Task: estimate the HSE12 result for Rb2Te5 (space group C2/m).
Answer: computed band-gap energy 1.23 eV

Q: What does DFT (PBEsol) give for the (11-20) surface of Li2SrSe2 (space group P-3m1) (6.4 Å film)?
A: The computed band-gap energy is 2.36 eV.

Q: What does HSE06 hybrid DFT give for the indium nickel oxide InNiO3 (space group R3c)?
A: The computed band-gap energy is 0.00 eV.

Q: What does BLYP give for a (111)-oriented surface of palladium nickel nitride Pd2Ni6N (space group Fm-3m) (thickness t = 12.7 Å)?
A: The computed band-gap energy is 0.00 eV.

Task: estimate the HSE06 hybrid DFT result for Mg2HfGeO6 (space group R3).
Answer: computed band-gap energy 5.94 eV

Q: What does r2SCAN meta-GGA give for SrYAuSe2S (space group Pm)?
A: The computed band-gap energy is 0.59 eV.

Q: What does DFT (PBEsol) give for intermetallic Co4NiCu (space group P3m1)?
A: The computed band-gap energy is 0.00 eV.

Task: estimate the DFT (PBEsol) result for a (100)-oriented surface of intermetallic Au3In4Sn2 (space group I-4m2) (thickness t = 4.6 Å).
Answer: computed band-gap energy 0.00 eV

Q: What does HSE12s give for the (100) surface of GdScGe (space group I4/mmm) (6.3 Å film)?
A: The computed band-gap energy is 0.00 eV.

Task: estimate the HSE06 hybrid DFT result for a (100)-oriented surface of intermetallic TaIr (space group Pmma) (thickness t = 20.6 Å).
Answer: computed band-gap energy 0.00 eV

Task: estimate the MS-PBEl result for a (010)-oriented surface of intermetallic Fe5Zn (space group Cmmm) (thickness t = 5.9 Å).
Answer: computed band-gap energy 0.00 eV

Q: What does HISS give for the chromium rhodium telluride CrRh2Te4 (space group C2/m)?
A: The computed band-gap energy is 0.00 eV.

Q: What does HSE06 hybrid DFT give for a (101)-oriented surface of intermetallic Hf3RhCu2 (space group P4/mmm) (thickness t = 9.2 Å)?
A: The computed band-gap energy is 0.00 eV.

Task: estimate the HSE06 hybrid DFT result for the (001) surface of RbHgSbSe3 (space group P21/c) (12.6 Å film).
Answer: computed band-gap energy 2.01 eV
Measurements on bulk RbHgSbSe3 (P21/c) find a band gap of 1.7 eV (powder, diffuse reflectance).

Q: What does HISS give for a (11-20)-oriented film of gadolinium boride GdB2 (~8 Å thick)?
A: The computed band-gap energy is 0.00 eV.

Task: estimate the MGGAC result for KHg4BiAs2 (space group P4mm).
Answer: computed band-gap energy 0.00 eV